First-principles data

In2GaAl3N6 (P3m1), at 2.5 GPa / DFT (PBE) (remark: without LO-TO splitting) / top zone-centre optical mode: 801 cm⁻¹
cubic gallium(III) nitride / DFT (PBEsol) / mean electronic dielectric constant ε_∞: 5.936; vs measured: electronic permittivity 5.35 (zinc blende, single crystal, 300 K)
W₃MoSe₇Te (Cm) / r²SCAN+rVV10 (remark: doubtful: it includes the strain energy of another functional's geometry) / formation enthalpy: -0.6 eV atom⁻¹
Zn₃SSe₂ (I4̄m2) / revPBE+D3(BJ) / average volume per atom: 22 A^3/atom
PtFe (Pm-3m) / MACE-MPA-0 (machine-learned potential) (remark: not the ground state; without LO-TO splitting) / top zone-centre optical mode: 153 cm⁻¹
InGaNAs (R3m), shear strain of +4.5% between the [0001] and [11̄00] directions / PW91+SOC / calculated bandgap: 0.0 eV
SnPtSe4, sheet / BLYP / ionisation energy: 5.3 eV
B2 MgAu (Pm-3m), +3% biaxial strain in the (111) plane / revPBE+D3(BJ) / electronic density of states near the Fermi level (within about 0.2 eV): 0.283 states/eV per atom / mean magnitude of the group velocity on the Fermi surface: 13.31 10⁵ m/s / energy relative to the unstrained structure: 18.51 meV/atom / mean in-plane stress (negative in compression): 5.574 GPa
NbWSSe₃ (P3m1) / DFT (PBE) (remark: doubtful: it includes the strain energy of another functional's geometry) / formation enthalpy: -0.8 eV atom⁻¹
Hf₂NbCr₂C₅ (R3m), magnetic moments reversed on every other (101̄0) plane / DFT (PBEsol) / electronic density of states near the Fermi level (within about 0.4 eV): 0.436 states/eV per atom / maximum spin magnetic moment on a single atom: 1.379 μB
Pd₂GeSi (P2₁) / SevenNet-l3i5 (machine-learned potential) (remark: doubtful: it relaxed to a cell whose proportions differ from the given one's by over 8%) / isotropic shear modulus μ (Hill approximation): 17.26 GPa / Hill Young's modulus E_H: 49.70 GPa / Poisson's ratio (Voigt–Reuss–Hill average): 0.440 / longitudinal sound speed in the polycrystalline material: 4.348 km/s / transverse wave speed c_T in a polycrystalline solid: 1.423 km/s / θ_D from elastic constants: 194.3 K
TiRu3O8 (P2/m), -3% biaxial strain in the (001) plane, other dimensions held / SevenNet-l3i5 (machine-learned potential) / energy relative to the unstrained structure: 32.70 meV/atom / mean in-plane stress (negative in compression): -16.16 GPa
TiCu (R3̄m) / SevenNet-l3i5 (machine-learned potential) (remark: without LO-TO splitting) / top zone-centre optical mode: 172 cm⁻¹
silicon dioxide (SiO₂) (Imma), under biaxial strain of +1.6% in the (100) plane / HSE06@PBE / calculated minimum vertical band gap: 7.078 eV; vs measured: unstrained SiO2 (P42/mnm): optical gap 8.75 eV (single crystal, 290 K, optical absorption threshold)
Ga2NP (P3m1), at 10 GPa / PBE+D3(BJ) / electronic density of states near the Fermi level (within about 0.2 eV): 0.075 states/eV per atom
InBNSb (P3m1) / DFT-LDA / electronic density of states near the Fermi level (within about 0.2 eV): 0.313 states/eV per atom
BaSr2Ge3O9 (P4/mmm), +4.5% biaxial strain in the (110) plane, other dimensions held / r2SCAN meta-GGA / calculated bandgap: 0.0 eV
CdZn₂Te₃ (Cm), 39% unlike-species pairs, Cm ordering / PET-OMat-S (machine-learned potential) / relative energy vs. the Cm ordering with 44% heteroatomic pairs: -2.125 meV/atom
PbSiGe₂ (Pmm2), under uniaxial strain of +3% in the [100] direction / DFT (PBE) / distance from Pb to its farthest first-shell neighbor: 2.735 angstrom / average strain perpendicular to the loading direction: -0.743 %
LiFeHf2O6 (Amm2) / CHGNet 0.3.0 (machine-learned potential) (remark: not the ground state; without LO-TO splitting) / top zone-centre optical mode: 841 cm⁻¹
SrAg2Hg (Cmcm), +1.2% uniaxial strain along [001] / DFT (PBE) / electronic density of states near the Fermi level (within about 0.2 eV): 0.410 states/eV per atom / energy relative to the unstrained structure: 0.357 meV/atom / uniaxial stress σ (positive in tension): 0.330 GPa
Sc₆FeSb₂ (P6̄2m), under biaxial strain of -1% in the (0001) plane / DFT (PBEsol) / lattice constant a: 7.485 angstrom / c: 3.876 angstrom / density ρ: 5.025 g/cc / average nearest-neighbour interatomic distance: 2.785 angstrom / shortest Fe–X distance (X in the first shell): 2.600 angstrom / distance from Fe to its farthest first-shell neighbor: 2.600 angstrom; vs measured: unstrained Sc6FeSb2 (P-62m): a = 7.587, c = 3.937 Å (diffraction)
Ga₅AlAs₆ (Pmm2) / DFT (PBEsol) / hole effective mass m_h* harmonically averaged over directions: 0.096 m_0
spinel magnesium cobaltite, Fd-3m symmetry before optimization / DFT (PBE) / transverse wave speed c_T in a polycrystalline solid: 3.808 km/s / θ_D from elastic constants: 595.8 K
SrSc₂HfO₆ (Imm2), under biaxial strain of +0.75% in the (001) plane / MACE-MPA-0+D3(BJ) (machine-learned potential) / energy relative to the unstrained structure: 0.933 meV/atom / mean in-plane stress (negative in compression): 1.539 GPa
TiNb2TaO8 (Pm), +1.6% biaxial strain in the (010) plane / SCAN / electronic density of states near the Fermi level (within about 0.4 eV): 0.449 states/eV per atom
Hf₅Pt₃Si₈ (Pm) / r2SCAN meta-GGA / density ρ: 10.83 g/cc / average nearest-neighbour interatomic distance: 2.520 angstrom / lattice constant a: 6.442 angstrom / unit-cell parameter b: 3.850 angstrom / c: 10.53 angstrom / lattice angle β of the conventional cell: 90.51 degrees
NbWO₅ (Amm2) / CHGNet 0.3.0 (machine-learned potential) (remark: without LO-TO splitting) / top zone-centre optical mode: 695 cm⁻¹
niobium metal (Nb) / DFT (PBE) / bulk modulus: 172 GPa; vs measured: bulk modulus 170.2 GPa (298 K, isothermal)
Li2TaNbO6 (C2), +0.75% biaxial strain in the (001) plane / DFT (PBE) / calculated bandgap: 3.8 eV
MgZnSn₂O₆ (R3) / r2SCAN meta-GGA / calculated bandgap: 2.7 eV
Cd₂Zn₃S₃Se₂ (R3m), under biaxial strain of -0.8% in the (0001) plane / DFT-LDA / lattice constant a: 3.918 angstrom / c: 49.12 angstrom / density ρ: 5.149 g/cc / average nearest-neighbour interatomic distance: 2.391 angstrom / shortest Zn–X distance (X in the first shell): 2.281 angstrom / distance from Zn to its farthest first-shell neighbor: 2.415 angstrom